{"formula": "Rb2AgVCl6", "sg": "#12", "xc": "HSE06", "calculated energy gap [eV]": 2.6}
{"formula": "C2H5OCl", "sg": "#4", "xc": "r²SCAN+D4", "calculated energy gap [eV]": 3.4}
{"formula": "HgBO2", "sg": "#2", "xc": "HSE06", "calculated energy gap [eV]": 3.5}
{"formula": "AgAl5S8", "sg": "F-43m", "xc": "HSE06", "calculated energy gap [eV]": 2.4}
{"formula": "NbOCl2 (niobium(IV) oxychloride)", "sg": "#15", "xc": "r2SCAN", "calculated energy gap [eV]": 1.2}
{"formula": "Be(H2PO2)2", "sg": "P41212", "xc": "HSE06", "calculated energy gap [eV]": 7.5}
{"formula": "Bi5O7I", "sg": "C2/m", "xc": "HSE06+D3", "calculated energy gap [eV]": 3.8, "measured": "Bi5O7I (orthorhombic, Ibca): band gap = 2.59 eV (powder, UV-Vis diffuse reflectance)"}
{"formula": "Cs2MnBr4", "sg": "Cmc21", "xc": "r²SCAN+U+rVV10", "calculated energy gap [eV]": 4.0}
{"formula": "Ca3InTeI5", "sg": "#160", "xc": "optB86b-vdW", "calculated energy gap [eV]": 1.8}
{"formula": "Mg2ZnBeSe4", "sg": "I-4", "xc": "r²SCANh", "calculated energy gap [eV]": 3.7}
{"formula": "Na2PbI4", "sg": "#139", "xc": "HSE06", "calculated energy gap [eV]": 2.4}
{"formula": "KCdCrO3", "sg": "#156", "xc": "HSE06", "calculated energy gap [eV]": 3.2}